DFT results

Formula & Symmetry & Case & Method & Remark & Result & observed \\
\hline
Co2HfSi2 & I4/mmm & +2% biaxial strain in the (110) plane, other dimensions held & HISS & - & near-Fermi-level density of states (DOS, window half-width ≈ 0.2 eV) 0.267 states/eV per atom; E(ε) − E(0) 16.88 meV per atom; average in-plane stress (tensile positive) 10.09 GPa & - \\
HfAg$_5$ & P4/mmm & -1% biaxial strain in the (001) plane & r2SCAN & without LO-TO splitting & highest-frequency Γ mode without LO–TO splitting 163 cm^-1 & - \\
LiF & P6$_3$/mmc & - & CHGNet 0.3.0 (machine-learned potential) & - & average volume per atom 10.0 Å³ per atom & LiF (Fm-3m): volume = 8.17 Å³/atom (diffraction) \\
RbK4AgSb2 & R-3m & - & SevenNet-0+D3(BJ) (machine-learned potential) & - & wavenumber of the lowest-lying optical phonon at the Brillouin zone centre (negative if imaginary) 38.71 cm^-1 & - \\
LuMoO4Cl & P-1 & - & r2SCAN & - & computed VBM–CBM gap 3.22 eV & - \\
Hf$_2$CoN & Cmcm & -0.8% uniaxial strain along [010] & PBEsol & - & near-Fermi-level density of states (DOS, window half-width ≈ 0.2 eV) 0.696 states/eV per atom; E(ε) − E(0) 0.722 meV per atom; σ (uniaxial, tension positive) -2.049 GPa & - \\
MgAl$_2$Se$_4$ & I$\bar{4}$2m & - & r2SCAN+D4 & - & ΔH$_f$ -1.15 eV/atom & - \\
YAgZnAl$_2$ & I4mm & - & PET-MAD-S 1.6 (machine-learned potential) & without LO-TO splitting & highest-frequency Γ mode without LO–TO splitting 294 cm^-1 & - \\
HfTe$_2$ & P6$_3$mc & -2% biaxial strain in the (0001) plane & MS0 & - & computed VBM–CBM gap 0.00 eV & - \\
ZnHfSb & P4/nmm & - & HSE06 & - & near-Fermi-level density of states (DOS, window half-width ≈ 0.2 eV) 0.350 states/eV per atom & - \\
Y$_2$O$_2$IBr & C2/m & - & rVV10 & - & ΔH$_f$ -3.08 eV/atom & - \\
ZrGeO$_4$ & I4$_1$md & - & HSE06 & - & ρ$_{calc}$ 5.706 g/cm3; average nearest-neighbour interatomic distance 1.903 Å; a-axis length 6.556 Å; c-axis lattice parameter 6.170 Å; ⟨d$_{NN}$⟩ (Ge site, 6-fold coordination) 1.927 Å & - \\
MnHfF$_6$ & R$\bar{3}$ & - & r2SCAN+rVV10 & doubtful: it relaxed to a cell whose proportions differ from the given one's by over 8% & maximum local spin moment 4.434 μB & - \\
Ba2GaTaO6 & Fm-3m & - & r2SCAN & - & static dielectric constant κ 28.2 & - \\
Cu$_3$Ga & I4/mmm & - & r2SCAN & - & wavenumber of the lowest-lying optical phonon at the Brillouin zone centre (negative if imaginary) 144.4 cm^-1 & - \\
In2CS & I-42d & - & LDA & - & ΔH$_f$ 0.08 eV/atom & - \\